Computed values

| Formula | Symmetry | System | experiment | Method | Remark | Result |
|---|---|---|---|---|---|---|
| In4BiTe2 | I4_1/amd | - | - | r2SCAN+rVV10 | - | magnetic moment per atom 0.00 μB per atom |
| PtGe2O6 | P4_2/mnm | temperature: 300 | - | r²SCAN | - | lattice thermal conductivity along the most conductive direction at 300 K (BTE, r2SCAN) 44.16 W/(m K); κL (avg., isotopically pure, 300 K, r2SCAN-BTE) 37.13 W/(m K); τ_4ph⁻¹/τ_tot⁻¹ for heat-carrying modes (r2SCAN-BTE, T = 300 K) 3.6 %; thermal-conductivity-weighted median phonon mean free path at 300 K from r2SCAN BTE calculations 90.9 nm; lattice thermal conductivity κa at 300 K from r2SCAN BTE calculations 31.73 W/(m K); b-axis lattice thermal conductivity at 300 K from the Boltzmann transport equation with r2SCAN 31.73 W/(m K) |
| Os3Ge4As3 | Im-3m | - | - | r2SCAN+rVV10 | - | formation energy from the elements -0.10 eV atom⁻¹ |
| W | Im-3m | - | - | r2SCAN, for the best-conducting or the mean polarisation | above a zero of ε1 at 1.46 eV that is too damped to count | Epl of the lowest plasmon mode (best-conducting or average polarization) 16.21 eV |
| NiPd3Si4(001) surface | P2_1/m | NM calculation | - | r²SCAN | - | surface formation energy 1.43 J m⁻² |
| NH4F | P6_3mc | - | density = 1.015 g/cm³ (hexagonal) | rev-vdW-DF2 | - | mass density 0.99 g/cm^3; energy relative to competing phases -32 meV per atom |
| Mg2ZnN2 | P3m1 | - | - | r²SCAN | - | shear modulus μ 41 GPa; Young's modulus (Y) 107 GPa |
| InAlO3 | R3c | - | - | Boltzmann equation in r2SCAN | - | fractional contribution of intermode tunnelling to κph at T = 300 K from the phonon Boltzmann equation in r2SCAN 2.94 %; ratio of κL in the most conductive direction to that in the least conductive at 300 K (Boltzmann transport, r²SCAN) 1.06; κ_lat along the lowest-conductivity axis (T = 300 K, r²SCAN) 12.3 W/(m K); mean fractional phonon linewidth at T = 300 K from r²SCAN Boltzmann transport calculations 1.58 %; direction-averaged lattice contribution to the thermal conductivity at 300 K from Boltzmann transport theory at the r2SCAN level 12.57 W/(m K) |
| Bi2ZrO4S | P4/mmm | - | - | HSE | - | calculated band gap 1.55 eV |
| PF3 | Pnma | - | - | BSE on r2SCAN | - | X-ray linear dichroism (XLD) at the phosphorus K edge 1.52 Mb; redshift of the first phosphorus K-edge peak from the conduction band onset by the Bethe-Salpeter equation 6.9 eV |
| Ga2Se3 | C2/m | - | Ga2Se3 (Cc): volume = 24.56 Å³/atom (diffraction) | r2SCANh | - | volume 22.8 Å³/atom |
| FeCo3Ni2 | Cmmm | - | - | r²SCAN | - | shear modulus μ 86 GPa; Young's modulus (Y) 226 GPa |
| CaHfN2 | R-3m | - | - | r2SCAN+rVV10 | - | mass density 7.94 g/cm^3; energy relative to competing phases -187 meV per atom; cohesive energy (E_coh) 6.51 eV atom⁻¹ |
| CaMoO4(100) surface | I4_1/amd | - | - | r²SCAN | - | surface formation energy 0.40 J m⁻² |
| ScTc2 | Fd-3m | - | - | r²SCAN | - | compression modulus 200 GPa |
| LaScPd2BiSb | P-4m2 | - | - | r²SCAN | - | mass density 8.18 g/cm^3; energy relative to competing phases 62 meV per atom; cohesive energy (E_coh) 4.56 eV atom⁻¹ |
| BeSiB2S6 | C2 | - | - | r2SCAN+rVV10 | - | volume 15.8 Å³/atom |
| WMo3Re4 | Pmm2 | - | - | r2SCAN with the coupling to phonons | - | electronic specific heat coefficient γ calculated with r2SCAN 41.81 mJ/(mol K²) |
| Ti2VWC4 | I-4m2 | - | - | r²SCAN | - | volume 9.8 Å³/atom |
| Zn3BeSe4 | P-43m | temperature: 300 | - | Boltzmann equation in PET-MAD, on a structure that the potential relaxed and DFT didn't | - | off-diagonal fraction κOD/κL at 300 K (phonon Boltzmann transport, MLFF) 1.06 %; 4-phonon scattering normalised by total scattering for heat-transporting modes at 300 K (phonon Boltzmann equation, MLFF) 13.6 %; mean free path above which phonons carry half of the heat at 300 K (Boltzmann transport, machine-learned potential) 142.1 nm; κ_lat (a axis, 300 K, MLIP-BTE) 17.91 W/(m K); κph,b (300 K, MLIP + BTE) 17.91 W/(m K); c-axis lattice thermal conductivity at 300 K from the Boltzmann transport equation with a machine-learned potential 17.91 W/(m K) |
| NaNbSiO5 | P2_1/c | - | - | Meep, on r2SCAN with the gap of HSE06 | - | wire-grid extinction ratio (ER) at λ = 193 nm 57.6 dB; WGP transmittance at 193 nm 28 % |
| Ti2SnO6(10-11) surface | P-31m | - | - | r²SCAN | - | surface formation energy 0.95 J m⁻² |
| Si4BC4P | R3m | - | - | r2SCAN+rVV10 | - | formation energy from the elements -0.29 eV atom⁻¹ |
| InSi2P(010) surface | Pca2_1 | - | - | r2SCAN+rVV10 | - | surface formation energy 0.82 J m⁻² |
| spinel CdAl2S4 | - | - | density = 3.65 g/cm³ (spinel, metastable high-pressure phase, X-ray density) | r²SCAN | - | mass density 3.58 g/cm^3; energy relative to competing phases 23 meV per atom; cohesive energy (E_coh) 4.01 eV atom⁻¹ |
| Rh2O3(II)-type Fe2O3 | Pbcn | gap: HSE06, wavelength: 193, thickness: 500 | - | r2SCAN+U with independent particles and HSE06's gap, where absorption reaches 1 per μm | by direct transitions alone, 0.11 eV above the indirect gap | E(α = 1 μm⁻¹) 3.19 eV |
| PdPt2Te3 | P6_3/mmc | - | - | r2SCAN+rVV10 | - | volume 21.6 Å³/atom |
| chalcopyrite ZnGeSb2(101) surface | - | - | - | r²SCAN | may be polar | surface formation energy 0.64 J m⁻² |
| Nb3C2Se | P6_3/mmc | - | - | a learned potential, on a structure that the potential relaxed and DFT didn't | - | MLIP-relaxed volume (no DFT relaxation) 13.32 Å³/atom; MLIP formation energy (MLIP-relaxed structure, no DFT relaxation) -0.486 eV atom⁻¹; ML-potential decomposition energy (negative if stable, structure relaxed by the potential and not by DFT) 332 meV per atom |
| RbAg3Au2 | P6/mmm | - | - | GGA-PBEsol | - | resistivity of a square wire of width 8 nm at 300 K 15.0 μΩ cm |
| Sc2MoOs3 | P-3m1 | - | - | HSE06, intrinsic part, bands filled at 300 K | - | intrinsic spin Hall conductivity calculated with HSE06 31 ħ/e S/cm; SHC for spin along the spin-current direction (HSE06) 3 ħ/e S/cm |
| LiBa3Ta2O5(BO3)2F | Amm2 | - | - | DD-r2SCANH with spin-orbit coupling | - | calculated band gap 5.96 eV |